First-principles data

| formula | space group | system | functional | remark | result | experimental value |
|---|---|---|---|---|---|---|
| Ti2AlC MAX phase | P63/mmc | Ir substituting for Al, 1 in 8 | r²SCAN | - | a-axis length 3.039 Å; c-axis length 13.69 Å; ⟨dNN⟩ (dopant site, 12-fold coordination) 2.929 Å; change in average atomic volume -1.250 % | - |
| Cs4In2SeCl9 | I4/mmm | middle pair | r²SCAN | - | a-axis length 10.66 Å; c-axis length 21.00 Å; shortest Se···Se pair distance d_min 5.269 Å | - |
| YNi3Si3 | I4/mmm | - | r²SCAN | - | a-axis length 3.949 Å; c-axis length 24.35 Å | - |
| RhCo2Ni3Al6 | P4mm | - | GGA-PBEsol | - | a-axis length 2.868 Å; c-axis length 17.27 Å | - |
| Si8CGe7 | Cm | Sb substituting for Si (site 6 of 6), 1 in 24 | r²SCAN | - | a-axis length 12.56 Å; unit-cell parameter b 7.589 Å; c-axis length 9.128 Å; change in average atomic volume 1.698 % | - |
| Hf2MoO6 | C2/m | - | r²SCAN | doubtful: two programs disagree under PBEsol | a-axis length 15.43 Å | - |
| MgAg5Zn | P4/mmm | - | r²SCAN | - | a-axis length 4.145 Å; c-axis length 7.293 Å | - |
| Cr2Pt6B | - | film, in (111) orientation,, around 14 Å in thickness, indices relative to the ordered structure's axes | GGA-PBEsol | - | a-axis length 5.649 Å; mean nearest-neighbour distance 2.224 Å; vertical distance between the top and bottom atoms 11.58 Å | - |
| BaNiO3 | P63mc | substitutional zirconium on the barium site, substituted fraction x = 1/6 | GGA-PBEsol | - | a-axis length 5.510 Å; c-axis length 4.849 Å; ⟨dNN⟩ (dopant site, 18-fold coordination) 2.982 Å; change in average atomic volume -1.547 % | - |
| HfTe | P4/nmm | substitutional molybdenum on the hafnium site, substituted fraction x = 1/16 | r2SCAN+D3(BJ) | - | a-axis length 3.690 Å; c-axis length 7.346 Å; ⟨dNN⟩ (dopant site, 9-fold coordination) 2.960 Å; change in average atomic volume 1.469 % | - |
| Ca2Ni4ZnP3 | C222 | - | r²SCAN | - | a-axis length 5.564 Å; unit-cell parameter b 5.577 Å; c-axis length 9.335 Å | - |
| BaRhIrSn2 | I-4m2 | substitutional potassium on the barium site, substituted fraction x = 1/5 | r²SCAN | - | a-axis length 4.466 Å; c-axis length 12.05 Å; ⟨dNN⟩ (dopant site, 16-fold coordination) 3.661 Å; change in average atomic volume -0.727 % | - |
| W3GeSi5 | I4mm | - | r²SCAN | - | a-axis length 3.231 Å; c-axis length 23.61 Å; theoretical density 10.31 g/cm³; mean nearest-neighbour distance 2.590 Å; minimum distance between any two atoms 2.561 Å | - |
| Cr4GeC2As | P-6m2 | substitutional silicon on the carbon site, substituted fraction x = 1/8 | GGA-PBEsol | - | a-axis length 3.016 Å; c-axis length 11.46 Å; ⟨dNN⟩ (dopant site, 6-fold coordination) 2.257 Å; change in average atomic volume 3.753 % | - |
| hexagonal HoH3O3 | - | - | GGA-PBEsol | - | a-axis length 6.235 Å; c-axis length 3.480 Å | a = 6.266, c = 3.553 Å |
| PtS | P42/m | W substituting for Pt (site 3 of 3), 1 in 16 | r²SCAN | - | a-axis length 6.450 Å; c-axis length 6.681 Å; ⟨dNN⟩ (dopant site, 4-fold coordination) 2.448 Å; change in average atomic volume 0.987 % | - |
| TiCoNi2 | P4/mmm | - | GGA-PBEsol | - | a-axis length 3.504 Å; c-axis length 3.641 Å | - |
| eta2-AlCu | C2/m | Sn substituting for Cu (site 3 of 3), 1 in 15 | r²SCAN | - | a-axis length 12.18 Å; unit-cell parameter b 4.096 Å; c-axis length 6.994 Å; ⟨dNN⟩ (dopant site, 11-fold coordination) 2.768 Å; change in average atomic volume 4.129 % | - |
| ordered Hf0.5Ti0.5Te2 | P2/m | - | r2SCAN+D3(BJ) | - | a-axis length 6.638 Å; unit-cell parameter b 3.877 Å; c-axis length 6.728 Å; theoretical density 7.066 g/cm³; mean nearest-neighbour distance 2.801 Å; conventional unit-cell parameter β 90.07 ° | c = 6.578 Å (X-ray diffraction, on the paper's own axes) |
| Ru5Ni2Al7 | P4/mmm | substitutional cobalt on the ruthenium site (next to 8 Al, 2 Ni and 4 Ru), 10% Co substitution | GGA-PBEsol | - | a-axis length 2.956 Å; c-axis length 20.30 Å; ⟨dNN⟩ (dopant site, 14-fold coordination) 2.681 Å; change in average atomic volume -1.082 % | - |
| NbRu2Ni | P4/mmm | substitutional vanadium on the niobium site, substituted fraction x = 1/8 | r²SCAN | - | a-axis length 3.828 Å; c-axis length 3.702 Å; ⟨dNN⟩ (dopant site, 12-fold coordination) 2.629 Å; change in average atomic volume -0.961 % | - |
| SnGe4 | Cm | - | r²SCAN | - | a-axis length 13.71 Å; unit-cell parameter b 4.139 Å; c-axis length 10.16 Å | - |
| Co4Ag5Cu3 | P3m1 | substitutional iron on the cobalt site (next to 9 Co and 3 Cu), 8.33% Fe substitution | GGA-PBEsol | - | a-axis length 2.676 Å; c-axis length 26.01 Å; ⟨dNN⟩ (dopant site, 12-fold coordination) 2.583 Å; change in average atomic volume 0.310 % | - |
| In3Te4 | R-3m | substitutional scandium on the indium site (site 1 of 2), 8.33% Sc substitution | r2SCAN+rVV10 | - | a-axis length 4.273 Å; c-axis length 41.36 Å; ⟨dNN⟩ (dopant site, 6-fold coordination) 2.962 Å; change in average atomic volume 0.461 % | - |
| Y2HfRh2 | P4/mbm | - | r²SCAN | - | a-axis length 7.029 Å; c-axis length 4.366 Å | - |
| VWN2 | P3m1 | substitutional nickel on the vanadium site (site 3 of 3), substituted fraction x = 1/12 | r²SCAN | - | a-axis length 2.814 Å; c-axis length 16.50 Å; change in average atomic volume 0.363 % | - |
| WMo3S6Te2 | Pm | - | r2SCAN+rVV10 | - | a-axis length 5.613 Å; unit-cell parameter b 3.263 Å; c-axis length 13.16 Å | - |
| Sn2Ge2BSi7 | Cm | far pair | r²SCAN | - | a-axis length 13.49 Å; unit-cell parameter b 7.776 Å; c-axis length 11.79 Å; shortest B···B pair distance d_min 4.211 Å | - |
| KInW2O8 | P-3m1 | - | HSE | - | a-axis length 5.866 Å; c-axis length 7.382 Å | - |
| ramsdellite TiO2 | Pnma | substitutional iridium on the titanium site, substituted fraction x = 1/8 | HSE | - | a-axis length 9.472 Å; unit-cell parameter b 2.968 Å; c-axis length 4.871 Å; ⟨dNN⟩ (dopant site, 6-fold coordination) 1.995 Å; change in average atomic volume 0.485 % | - |
| scheelite-type GdVO4 | - | - | GGA-PBEsol | - | a-axis length 5.046 Å; c-axis length 11.29 Å; theoretical density 6.291 g/cm³; mean nearest-neighbour distance 1.831 Å; minimum distance between any two atoms 1.722 Å | GdVO4 (I41/amd): density 5.47 g/cm³ (single crystal) |
| Na2MgH4Se2O10 | P-1 | substitutional lead on the sodium site, substituted fraction x = 1/4 | r²SCAN | - | a-axis length 5.663 Å; unit-cell parameter b 5.971 Å; c-axis length 7.328 Å; ⟨dNN⟩ (dopant site, 11-fold coordination) 2.766 Å; change in average atomic volume 4.304 % | - |